Computed values

Mo2SiP (P21/c), superlattice, 2/2 stacking; PET-OMAD-S (machine-learned potential); volume 14.4 Å3/atom
Sn2Au (Fm-3m); PBEsol; volume 24.8 Å3/atom; vs experiment: Sn2Au (Pbca): volume = 23.72 Å³/atom (diffraction)
Pt2Ni2Ti (P2/m), superlattice, 1/1 stacking; EAM (force field); volume 13.5 Å3/atom
NbSeS (P-3m1), superlattice, 4/4 stacking; r2SCAN+D3(BJ); volume 20.5 Å3/atom
La2SeSF2 (P21/m), superlattice, 2/2 stacking; SevenNet-l3i5 (machine-learned potential); volume 20.0 Å3/atom
gamma-titanium aluminide (P4/mmm); r2SCAN+SOC; volume 16.1 Å3/atom
BiAgBa (P63/mmc); PET-MAD-S 1.6 (machine-learned potential); volume 33.4 Å3/atom; vs experiment: volume = 32.39 Å³/atom (diffraction)
Ni2AuCuCo (Pmn21), superlattice, 2/2 stacking; PBEsol; volume 12.0 Å3/atom
Ir3Mo (P63/mmc); PBEsol; volume 14.2 Å3/atom; vs experiment: volume = 14.29 Å³/atom (diffraction)
CoTiGe (Pnma); HSE06; volume 13.4 Å3/atom
CaLaTe2 (P4/mmm); r2SCAN; volume 33.4 Å3/atom
ordered Na0.5Li0.5TiS2 (P21/m), superlattice, 2/2 stacking; r2SCAN+rVV10; volume 16.8 Å3/atom
PtIrW2 (Pmm2), superlattice, 1/1 stacking; LAK; volume 15.3 Å3/atom
CV2 (P-3m1); r2SCAN; volume 10.8 Å3/atom; vs experiment: CV2 (Pbcn): volume = 10.99 Å³/atom (diffraction)
InPtTi (P63/mmc); PBEsol; volume 17.0 Å3/atom
AlAuPt (Cmme), superlattice, 2/2 stacking; PET-OMat-S (machine-learned potential); volume 15.9 Å3/atom
In2AuCuPd6 (P-1), superlattice, 2/2 stacking; r2SCAN; volume 15.8 Å3/atom
ordered AgAl0.5Ga0.5O2 (P-3m1), superlattice, 1/1 stacking; PBEsol+D3; volume 11.4 Å3/atom
delafossite copper aluminum oxide (R-3m); MS2; volume 9.9 Å3/atom; vs experiment: volume = 10.04 Å³/atom (diffraction)
A15 trimolybdenum silicide; PET-OMat-S (machine-learned potential); volume 14.7 Å3/atom; vs experiment: volume = 14.61 Å³/atom (diffraction)
In2LiAsS2 (I-4m2); r2SCAN; volume 24.6 Å3/atom
zinc-blende HgSe (F-43m); vdW-DF3-opt2; volume 29.9 Å3/atom; vs experiment: volume = 28.15 Å³/atom (diffraction)
aluminum antimonide (P63/mmc); OFR2; volume 23.1 Å3/atom; vs experiment: AlSb (F-43m): volume = 28.86 Å³/atom (diffraction)
MgZnO2 (P3m1), 3 + 3 superlattice; HSE06; volume 11.9 Å3/atom